## Cd2Hg2STe3 [P3m1]
DFT-LDA results
remark: without LO-TO splitting
highest-frequency Γ mode without LO–TO splitting: 268 cm^-1

## rhombohedral ordered In0.75Ga0.25Se [R3m]
r²SCAN+D3(BJ) results
remark: without LO-TO splitting
highest-frequency Γ mode without LO–TO splitting: 262 cm^-1

## L12 Pt3In [Pm-3m], (111) in-plane biaxial strain of -0.8%
DFT (PBEsol) results
remark: without LO-TO splitting
highest-frequency Γ mode without LO–TO splitting: 192 cm^-1

## rhombohedral titanium tantalum molybdenum oxide TiTaMo2O6 [R3]
DFT (PBEsol) results
remark: without LO-TO splitting
highest-frequency Γ mode without LO–TO splitting: 616 cm^-1

## SrZnSeO5 [C2/c]
DFT (PBEsol) results
remark: without LO-TO splitting
highest-frequency Γ mode without LO–TO splitting: 703 cm^-1

## tetragonal barium beryllium nitride Ba2BeN2 [I4/mmm], uniaxial ε_[100] = +1.5%, ε⊥ = 0
PBEsol+D3(BJ) results
remark: without LO-TO splitting
highest-frequency Γ mode without LO–TO splitting: 1198 cm^-1

## BaMnGa2Ge [P4/mmm], -1.2% biaxial strain in the (100) plane
DFT (r2SCAN) results
remark: without LO-TO splitting
highest-frequency Γ mode without LO–TO splitting: 353 cm^-1

## tetragonal tungsten molybdenum nitride WMoN [P4/nmm]
DFT (PBEsol) results
remark: without LO-TO splitting
highest-frequency Γ mode without LO–TO splitting: 594 cm^-1

## NiAs-type TiS, shear strain of +1.5% between the [11-20] and [1-100] directions
hybrid DFT (HSE06) results
remark: without LO-TO splitting
highest-frequency Γ mode without LO–TO splitting: 355 cm^-1

## SrBi2O6 [P-31m], +4.5% biaxial strain in the (10-10) plane
PET-MAD-S 1.6 (machine-learned potential) results
remark: without LO-TO splitting
highest-frequency Γ mode without LO–TO splitting: 553 cm^-1

## Al2CO [R-3m], +1% biaxial strain in the (11-20) plane
MACE-MPA-0 (machine-learned potential) results
remark: without LO-TO splitting
highest-frequency Γ mode without LO–TO splitting: 651 cm^-1

## MgLu2Zn [P4/mmm]
DFT (PBEsol) results
remark: without LO-TO splitting
highest-frequency Γ mode without LO–TO splitting: 223 cm^-1

## orthorhombic molybdenum aluminum gallium antimonide Mo3AlGa2Sb3 [Fmm2], (100) in-plane biaxial strain of -0.8%
PET-OMAD-S (machine-learned potential) results
remark: without LO-TO splitting
highest-frequency Γ mode without LO–TO splitting: 330 cm^-1

## Ag4TiS4 [I-42m]
DFT (PBEsol) results
remark: without LO-TO splitting
highest-frequency Γ mode without LO–TO splitting: 387 cm^-1

## tetragonal NbMo5Pt2 intermetallic [P-4m2]
PET-OMat-S (machine-learned potential) results
remark: without LO-TO splitting
highest-frequency Γ mode without LO–TO splitting: 297 cm^-1

## PbTiF6 [Fm-3m], on the lattice of CaTiF6
PET-MAD-S 1.6 (machine-learned potential) results
remark: without LO-TO splitting
highest-frequency Γ mode without LO–TO splitting: 737 cm^-1

## tetragonal Au3Zn intermetallic [P4/mmm]
DFT (PBEsol) results
remark: without LO-TO splitting
highest-frequency Γ mode without LO–TO splitting: 180 cm^-1

## orthorhombic Ga2TaAsO8 [Cmmm], (010) plane strained biaxially by -3.6%, remaining dimensions unchanged
DFT (PBEsol) results
remark: without LO-TO splitting
highest-frequency Γ mode without LO–TO splitting: 992 cm^-1

## orthorhombic Ti2TaMo3 intermetallic [Cmmm], uniaxial ε_[100] = +2%, ε⊥ = 0
DFT (r2SCAN) results
remark: without LO-TO splitting
highest-frequency Γ mode without LO–TO splitting: 248 cm^-1

## hexagonal Mo2Co3Pt intermetallic [P-6m2]
DFT (r2SCAN) results
remark: without LO-TO splitting
highest-frequency Γ mode without LO–TO splitting: 270 cm^-1

## monoclinic ordered In0.75Ga0.25N [Pm]
GFN1-xTB (tight binding) results
remark: without LO-TO splitting
highest-frequency Γ mode without LO–TO splitting: 446 cm^-1

## cubic CoSn2 intermetallic [Fm-3m]
DFT (r2SCAN) results
remark: without LO-TO splitting
highest-frequency Γ mode without LO–TO splitting: 185 cm^-1

## tetragonal BaRh2GeP [I4mm]
DFT (PBEsol) results
remark: without LO-TO splitting
highest-frequency Γ mode without LO–TO splitting: 351 cm^-1

## Rb2SeCl6 [Fm-3m]
DFT-LDA results
remark: without LO-TO splitting
highest-frequency Γ mode without LO–TO splitting: 294 cm^-1

## HfRhIrSn [F-43m]
hybrid DFT (HSE06) results
remark: without LO-TO splitting
highest-frequency Γ mode without LO–TO splitting: 163 cm^-1

## rhombohedral barium nickel fluoride BaNiF6 [R-3m], uniaxially strained by -1% along [1-100]
DFT (r2SCAN) results
remark: without LO-TO splitting
highest-frequency Γ mode without LO–TO splitting: 636 cm^-1

## hexagonal Zr3Cu2NiGa3 intermetallic [P-62m]
DFT (PBEsol) results
remark: without LO-TO splitting
highest-frequency Γ mode without LO–TO splitting: 245 cm^-1

## GaGeBi [R-3m]
MACE-MPA-0 (machine-learned potential) results
remark: without LO-TO splitting
highest-frequency Γ mode without LO–TO splitting: 214 cm^-1

## rhombohedral MgCdZnWO6 [R3]
DFT (r2SCAN) results
remark: without LO-TO splitting
highest-frequency Γ mode without LO–TO splitting: 826 cm^-1

## orthorhombic cobalt silicide CoSi [Pnma], (001) in-plane biaxial strain of +2.4%
DFT (r2SCAN) results
remark: without LO-TO splitting
highest-frequency Γ mode without LO–TO splitting: 428 cm^-1
measured: unstrained CoSi (P213): highest zone-centre phonon = 420 cm⁻¹ (single crystal, infrared reflectivity)

## L12 TiCo3
MEAM (force field) results
remark: without LO-TO splitting
highest-frequency Γ mode without LO–TO splitting: 278 cm^-1

## monoclinic InGaAl2P2Sb2 [P2]
hybrid DFT (HSE06) results
remark: without LO-TO splitting
highest-frequency Γ mode without LO–TO splitting: 382 cm^-1